DFT results

[MACE-MPA-0 (machine-learned potential)] Pd: VRH shear modulus G = 46.29 GPa, E_Hill = 125.1 GPa, single-crystal elastic constant C11 = 170.7 GPa, single-crystal elastic constant C12 = 125.5 GPa, single-crystal elastic constant C44 = 74.49 GPa; vs experimental value: shear modulus = 43 GPa (polycrystal, 298 K, coarse-grained, ultrasonic), Young's modulus = 115 GPa, C11 = 227 GPa (fcc, 300 K), C12 = 177.1 GPa (single crystal, 293 K, ultrasonic), C44 = 71.2 GPa (single crystal)
[r2SCAN] CuNaS (space group P4/nmm): VRH shear modulus G = 28.98 GPa, E_Hill = 73.98 GPa, single-crystal elastic constant C11 = 108.6 GPa, single-crystal elastic constant C12 = 21.63 GPa, single-crystal elastic constant C13 = 36.86 GPa
[PET-OMat-S (machine-learned potential)] Al2Cu2S3Se (space group C2): VRH shear modulus G = 33.62 GPa, E_Hill = 88.05 GPa
[MACE-MPA-0 (machine-learned potential)] Ca2AlTaO6 (space group P4/mmm): VRH shear modulus G = 97.06 GPa, E_Hill = 246.9 GPa, single-crystal elastic constant C11 = 369.1 GPa, single-crystal elastic constant C12 = 98.41 GPa, single-crystal elastic constant C13 = 102.8 GPa, single-crystal elastic constant C33 = 286.0 GPa
[r2SCAN] CaB6 (space group Pm-3m): VRH shear modulus G = 92.22 GPa, E_Hill = 230.6 GPa, single-crystal elastic constant C11 = 449.8 GPa, single-crystal elastic constant C12 = 6.20 GPa, single-crystal elastic constant C44 = 46.42 GPa, Poisson's ratio (Voigt–Reuss–Hill average) = 0.251; vs experimental value: Young's modulus = 451.11 GPa (293 K)
[PBEsol] LiH (space group Fm-3m): VRH shear modulus G = 45.69 GPa, E_Hill = 97.58 GPa, single-crystal elastic constant C11 = 92.26 GPa, single-crystal elastic constant C12 = 10.33 GPa, single-crystal elastic constant C44 = 49.14 GPa; vs experimental value: shear modulus = 35.6 GPa (powder, ultrasonic pulse-echo), Young's modulus = 76 GPa (polycrystal, 298 K, 7Li isotope, ultrasound), C11 = 66.33 GPa (single crystal, 298 K, natural Li isotopes, adiabatic), C12 = 15 GPa (single crystal, 298 K, natural Li isotopes, adiabatic), C44 = 42.4 GPa (single crystal, ultrasonic sound velocity)
[PET-OMat-S (machine-learned potential)] Ni2LiNaO4 (space group C2/m): VRH shear modulus G = 65.65 GPa, E_Hill = 163.1 GPa
[PBEsol] Al2PAs (space group P3m1): VRH shear modulus G = 40.91 GPa, E_Hill = 104.7 GPa, single-crystal elastic constant C11 = 139.8 GPa, single-crystal elastic constant C12 = 55.54 GPa, single-crystal elastic constant C13 = 40.72 GPa
[PET-OMat-S (machine-learned potential)] SnIn2Au3 (space group C2/m): VRH shear modulus G = 8.78 GPa, E_Hill = 24.76 GPa, Poisson's ratio (Voigt–Reuss–Hill average) = 0.410, longitudinal wave velocity of the polycrystalline aggregate = 2.242 km s⁻¹, polycrystalline transverse sound velocity = 0.876 km s⁻¹, ΘD (elastic) = 104.4 K
[CHGNet 0.3.0 (machine-learned potential)] stannite ZnCu2GeS4: VRH shear modulus G = 10.49 GPa, E_Hill = 29.91 GPa, single-crystal elastic constant C11 = 76.07 GPa, single-crystal elastic constant C12 = 62.40 GPa, single-crystal elastic constant C13 = 63.53 GPa, single-crystal elastic constant C33 = 76.55 GPa
[PET-OMat-S (machine-learned potential)] NiCo2Mo3 (space group Cmmm): VRH shear modulus G = 103.9 GPa, E_Hill = 272.6 GPa
[PET-OMat-S (machine-learned potential)] Ni2PtTiSi8 (space group Cmmm): VRH shear modulus G = 47.80 GPa, E_Hill = 127.8 GPa
[MACE-MPA-0 (machine-learned potential)] HgMn2S3 (space group P3m1): VRH shear modulus G = 11.29 GPa, E_Hill = 30.79 GPa, single-crystal elastic constant C11 = 63.04 GPa, single-crystal elastic constant C12 = 33.13 GPa, single-crystal elastic constant C13 = 24.14 GPa, single-crystal elastic constant C33 = 53.93 GPa
[PET-MAD-S 1.6 (machine-learned potential)] B2 MgLu: VRH shear modulus G = 29.56 GPa, E_Hill = 72.68 GPa, single-crystal elastic constant C11 = 66.66 GPa, single-crystal elastic constant C12 = 33.81 GPa, single-crystal elastic constant C44 = 43.79 GPa, Poisson's ratio (Voigt–Reuss–Hill average) = 0.229
[MACE-MPA-0 (machine-learned potential)] ZrSiSe (space group P4/nmm): VRH shear modulus G = 81.03 GPa, E_Hill = 189.4 GPa, single-crystal elastic constant C11 = 247.1 GPa, single-crystal elastic constant C12 = 71.22 GPa, single-crystal elastic constant C13 = 47.85 GPa, single-crystal elastic constant C33 = 107.2 GPa
[GFN1-xTB (tight binding)] β-Si3N4 (space group P63/m), started as P63/m: VRH shear modulus G = 84.81 GPa, E_Hill = 222.7 GPa, single-crystal elastic constant C11 = 320.0 GPa, single-crystal elastic constant C12 = 159.0 GPa, single-crystal elastic constant C13 = 113.2 GPa; vs experimental value: shear modulus = 120 GPa (β, ceramic, sintered with 2 wt% Al2O3 and 6 wt% Y2O3, over 99.5% dense), Young's modulus = 310 GPa (ceramic, hot-pressed, >95% Si3N4), C11 = 433 GPa (single crystal, Brillouin scattering), C12 = 195 GPa (β, single crystal), C13 = 120 GPa (β, single crystal, single-crystal grains in sintered ceramic)
[SevenNet-l3i5 (machine-learned potential)] NbRuBa2O6 (space group P4/mmm): VRH shear modulus G = 74.30 GPa, E_Hill = 192.7 GPa, single-crystal elastic constant C11 = 283.2 GPa, single-crystal elastic constant C12 = 108.5 GPa, single-crystal elastic constant C13 = 99.71 GPa, single-crystal elastic constant C33 = 245.5 GPa
[MACE-MPA-0 (machine-learned potential)] CuSnO2 (space group P4/nmm): VRH shear modulus G = 20.44 GPa, E_Hill = 54.84 GPa, single-crystal elastic constant C11 = 136.0 GPa, single-crystal elastic constant C12 = 85.51 GPa, single-crystal elastic constant C13 = 37.18 GPa, single-crystal elastic constant C33 = 45.25 GPa
[LDA] lonsdaleite Ge (remark: doubtful): VRH shear modulus G = 50.15 GPa, E_Hill = 122.6 GPa, single-crystal elastic constant C11 = 144.6 GPa, single-crystal elastic constant C12 = 51.72 GPa, single-crystal elastic constant C13 = 22.56 GPa, single-crystal elastic constant C33 = 179.5 GPa; vs experimental value: Ge (Fd-3m): shear modulus = 52 GPa (300 K), Young's modulus = 128 GPa
[rigid-ion Morse (force field)] MgGeO3 (space group Cm): VRH shear modulus G = 58.61 GPa, E_Hill = 154.1 GPa, Poisson's ratio (Voigt–Reuss–Hill average) = 0.314, longitudinal wave velocity of the polycrystalline aggregate = 6.995 km s⁻¹, polycrystalline transverse sound velocity = 3.639 km s⁻¹, ΘD (elastic) = 547.2 K; vs experimental value: MgGeO3 (ilmenite structure, R-3): longitudinal speed of sound = 7.97 km/s (polycrystal), transverse speed of sound = 4.21 km/s (polycrystal)
[PBE] AlGa2P3 (space group Imm2): VRH shear modulus G = 49.67 GPa, E_Hill = 123.2 GPa
[SevenNet-0 (machine-learned potential)] Hf2PbCaO6 (space group Amm2): VRH shear modulus G = 63.01 GPa, E_Hill = 161.7 GPa, Poisson's ratio (Voigt–Reuss–Hill average) = 0.283, longitudinal wave velocity of the polycrystalline aggregate = 4.993 km s⁻¹, polycrystalline transverse sound velocity = 2.746 km s⁻¹, ΘD (elastic) = 378.9 K
[PET-MAD-S 1.6 (machine-learned potential)] K2PbBr6 (space group P4/mnc): VRH shear modulus G = 6.26 GPa, E_Hill = 16.28 GPa, single-crystal elastic constant C11 = 21.87 GPa, single-crystal elastic constant C12 = 8.21 GPa, single-crystal elastic constant C13 = 8.78 GPa, single-crystal elastic constant C33 = 27.23 GPa
[SevenNet-0 (machine-learned potential)] AlCu2Mo (space group F-43m): VRH shear modulus G = 18.48 GPa, E_Hill = 53.50 GPa, single-crystal elastic constant C11 = 170.9 GPa, single-crystal elastic constant C12 = 168.5 GPa, single-crystal elastic constant C44 = 56.14 GPa, Poisson's ratio (Voigt–Reuss–Hill average) = 0.447
[PET-OMat-S (machine-learned potential)] Ti (space group Fm-3m): VRH shear modulus G = 34.36 GPa, E_Hill = 90.96 GPa, single-crystal elastic constant C11 = 116.5 GPa, single-crystal elastic constant C12 = 70.60 GPa, single-crystal elastic constant C44 = 45.04 GPa, Poisson's ratio (Voigt–Reuss–Hill average) = 0.324; vs experimental value: Ti (hcp, P63/mmc): Young's modulus = 110 GPa, Poisson's ratio = 0.33; Ti (α (hcp), P63/mmc): shear modulus = 44 GPa (293 K)
[MACE-MPA-0 (machine-learned potential)] NbPb2ScO6 (space group Amm2): VRH shear modulus G = 44.23 GPa, E_Hill = 114.5 GPa, Poisson's ratio (Voigt–Reuss–Hill average) = 0.294, longitudinal wave velocity of the polycrystalline aggregate = 4.526 km s⁻¹, polycrystalline transverse sound velocity = 2.444 km s⁻¹, ΘD (elastic) = 332.8 K
[MACE-MPA-0 (machine-learned potential)] In2Ti4SiO (space group P-3m1): VRH shear modulus G = 31.46 GPa, E_Hill = 86.25 GPa, single-crystal elastic constant C11 = 123.6 GPa, single-crystal elastic constant C12 = 88.36 GPa, single-crystal elastic constant C13 = 111.4 GPa, single-crystal elastic constant C33 = 185.1 GPa
[PET-MAD-S 1.6 (machine-learned potential)] Zn2Cu3 (space group R-3m): VRH shear modulus G = 22.54 GPa, E_Hill = 63.30 GPa, single-crystal elastic constant C11 = 175.2 GPa, single-crystal elastic constant C12 = 89.73 GPa, single-crystal elastic constant C13 = 70.94 GPa, single-crystal elastic constant C33 = 178.0 GPa
[PET-OMat-S (machine-learned potential)] Sn5SeTe4 (space group C2/m): VRH shear modulus G = 19.83 GPa, E_Hill = 51.04 GPa
[EAM (force field)] AgCuAl2 (space group P-6m2) (remark: doubtful: it relaxed to a cell whose proportions differ from the given one's by over 8%): VRH shear modulus G = 29.17 GPa, E_Hill = 79.97 GPa, single-crystal elastic constant C11 = 168.0 GPa, single-crystal elastic constant C12 = 99.43 GPa, single-crystal elastic constant C13 = 71.22 GPa, single-crystal elastic constant C33 = 128.3 GPa
[PET-OMat-S (machine-learned potential)] ZnZr2NiIn (space group Cmmm): VRH shear modulus G = 54.02 GPa, E_Hill = 138.7 GPa, Poisson's ratio (Voigt–Reuss–Hill average) = 0.284, longitudinal wave velocity of the polycrystalline aggregate = 4.854 km s⁻¹, polycrystalline transverse sound velocity = 2.667 km s⁻¹, ΘD (elastic) = 335.1 K
[PBEsol] CsMnSb (space group P4/nmm): VRH shear modulus G = 12.75 GPa, E_Hill = 30.53 GPa, largest atomic spin magnetic moment = 3.808 μ_B, longitudinal wave velocity of the polycrystalline aggregate = 2.493 km s⁻¹, polycrystalline transverse sound velocity = 1.532 km s⁻¹; vs experimental value: ordered moment = 4.31 μB (for Mn, at 10 K, by neutron diffraction)